* RbVI3 (P6_3/mmc), at the lattice parameters of CsVI3: PBEsol+SOC net magnetic moment μ 0.6 μ_B/atom
* Fe3Ge (Fm-3m), +3% biaxial strain in the (110) plane: HISS (remark: doubtful: the cells may be in different spin or electronic states, so their differences needn't come from the stated change) net magnetic moment μ 2.1 μ_B/atom; vs expt.: unstrained Fe3Ge (Fm-3m): saturation moment per atom 1.323 μB (saturation magnetisation)
* MnSe (R-3m): N12 net magnetic moment μ 0.0 μ_B/atom
* MnAsS4 (C2/m): hybrid DFT (HSE06) net magnetic moment μ 0.4 μ_B/atom
* Fe3InSn2 (P6/mmm): HSE12s (remark: not the ground state) net magnetic moment μ 1.4 μ_B/atom
* Ba2V2Se2OF2 (I4/mmm): LDA (VWN) (remark: not the ground state) net magnetic moment μ 0.4 μ_B/atom
* YTiBr6 (R3): BEEF-vdW net magnetic moment μ 0.1 μ_B/atom
* MgVO3 (Cmcm), under uniaxial strain of -1% in the [001] direction: DFT (r2SCAN) net magnetic moment μ 0.2 μ_B/atom